DFT results

AlB2-type chromium diboride, +0.75% isotropic strain within the (112̄0) plane
functional: HSE06 hybrid DFT
average DOS within approximately ±0.2 eV of the Fermi level: 0.173 states/eV per atom
spin polarisation in the vicinity of the Fermi level: 5.24 %
max. atomic spin moment m_s: 2.499 Bohr magnetons
strain-induced change in total energy: 1.492 meV per atom
⟨σ_∥⟩ (tension positive): 4.264 GPa
experiment: unstrained CrB2 (hexagonal C32 (AlB2-type), P6/mmm): ordered moment = 0.5 μB (single crystal, for Cr, neutron scattering)